DFT results

Experimentally, CaAg2Ge2 (I4/mmm) has a = 4.33, c = 10.93 Å (diffraction). r2SCAN predicts that CaAg₂Ge₂ (I4/mmm) has an a-axis length of 4.317 Å and a cell length c of 10.925 Å.
transition-state theory on HSE06-D3(BJ)//r2SCAN+rVV10 predicts that (cyclopentadienyl)tris(dimethylamido)hafnium adsorbed on SiOCH model surface of methylated a-SiO₂ (2.8 Si-CH₃/nm², 1.4 OH/nm²) (cell footprint 1.45 nm², gas pressure set to 10 Pa) (remark: not checked against measurements; one patch of a glass that a learned potential made; the slab may have a lower form) has a log10 of the fractional coverage of physisorbed or chemisorbed intact molecules in equilibrium with the gas at 250 °C, not counting reactions of -5.9.
transition-state theory on optB88-vdW//r2SCAN+rVV10 gives the reaction Ta(NtBu)(NMe2)3 → C10H26N4Ta* + H* (by C-H scission; Ta(NtBu)(NMe2)3 = (tert-butylimido)tris(dimethylamido)tantalum) at a full inhibitor layer of (dimethylamino)trimethylsilane (bound by SiMe3(NMe2) → SiC5H14N* + ½ H2; 2.0 per nm²) on bare W(110) (1.48 nm² cell, gas at 10 Pa) (remark: not checked against measurements; assumes that the H is carried off; the inhibitors move aside, over an unknown barrier; with estimated vibrations) a common logarithm of the net per-site reaction rate in s⁻¹ at 150 °C, competition from other reactions ignored of -12.3, a common logarithm of the net per-site reaction rate in s⁻¹ at 250 °C, competition from other reactions ignored of -11.3 and a common logarithm of the net per-site reaction rate in s⁻¹ at 350 °C, competition from other reactions ignored of -10.5.
PBEsol predicts that the clean Ti-terminated TiN(111) surface with an adsorbed Sn_2 cluster (energetically best arrangement flat on the substrate) (remark: the program warned about an electronic state; the slab's magnetism may be an artefact) has a shortest intracluster Sn–Sn distance of 2.94 Å, a nearest-neighbour distance to surface Ti of 2.75 Å, a qB(cluster) of -1.15 e, a ms of the cluster (Hirshfeld, net) of 0.0 μ_B and a metal–support adhesion energy of the whole cluster, with the free cluster held in its adsorbed shape (positive if bound) of 6.84 eV.
harmonic transition-state theory on optB88-vdW//rev-vdW-DF2 gives the splitting of surface-bound MoO₂(NH₂) into surface-bound MoO(NH₂) and one oxygen adatom on the (001) face of beta-Mo₂N terminated by molybdenum and nitrogen (remark: the same calculation in rev-vdW-DF2 missed its lab check on barriers) a log10(k1/s⁻¹), forward step, T = 200 °C of 2.8, a log10(k1/s⁻¹), forward step, T = 300 °C of 4.6, a log10(k1/s⁻¹), forward step, T = 400 °C of 5.8 and a log10 kb (s⁻¹ per site, unit coverages) at 300 °C of 7.0.
scalar-relativistic r2SCAN predicts that an isolated pair of neutral Se and Re atoms (lowest electronic state found, classical scattering by the repulsive part of the potential, Se striking Re at rest, by laboratory energy) (remark: not checked against measurements) has a −(1/N)(dE/dx)_n at E = 142 eV of 284 eV Å², a −(1/N)(dE/dx)_n at E = 427 eV of 552 eV Å², a −(1/N)(dE/dx)_n at E = 1424 eV of 1040 eV Å² and a −(1/N)(dE/dx)_n at E = 4272 eV of 1740 eV Å².
B2GP-PLYP-D3(BJ)//ωB97X-D3(BJ) predicts that the gas-phase dissociative ionization e⁻ + Si(vinyl) → Si + C2H3⁺ + 2 e⁻ (remark: not checked against measurements) has a 0 K thermochemical limit for the reaction of 11.99 eV.
r2SCAN gives an additional O atom in a-Ta₃₆Si₁₄N₅₀ (in one cell, at the most stable site, with nearby atoms Ta 2.10, Ta 2.12, Ta 2.13, N 2.36, Ta 2.42 Å away) (remark: a learned potential made the glass) a QTAIM charge on O of -1.25 e, an approximate partial atomic volume of oxygen of 0.0 Å3 and a largest displacement of any host atom (here N) of 1.11 Å.
HSE06 predicts that the V_{O} defect in zircon-type HfSiO₄ (M_tot = 0 μ_B at q = -2, M_tot = 1 μ_B at q = -3) (remark: the spin is unsure; such barriers missed their lab check, and real ones can be far lower) has a classical e⁻ capture barrier (CCD curve crossing, q_initial = -2) of 0.03 eV and a Marcus barrier for electron capture in charge state -2 of 0.03 eV.
ωB97M-V//ωB97X-D3(BJ) gives the gas-phase dissociative electron attachment e⁻ + ZrCl3(NEt2) → ZrCl3⁻ + NEt2 (remark: not checked against measurements; a ground state's spin is unsure) a 0 K thermochemical limit for the reaction of 2.42 eV.
HSE06 on r2SCAN geometries predicts that a Ga atom (bonded to 5 O at 1.89 to 2.08 Å) in amorphous In-Ga-Zn oxide (In:Ga:Zn = 2:1:2) (defect-free, quenched sample 2) (remark: such values missed their lab check; a learned potential made the glass) has a quadrupole interaction constant C_Q of the ⁷¹Ga nucleus of 14.1 MHz.
r2SCAN+rVV10//rev-vdW-DF2 predicts that Mo(PhEt)2 adsorbed on Mo(321) (PhEt: ethylbenzene) (remark: the same calculation in rev-vdW-DF2 missed its lab check) has a chemisorption or physisorption energy (negative if bound) of -6.38 eV and a formation energy E_f with respect to solid molybdenum and gaseous CH₄ and H₂ of 12.10 eV.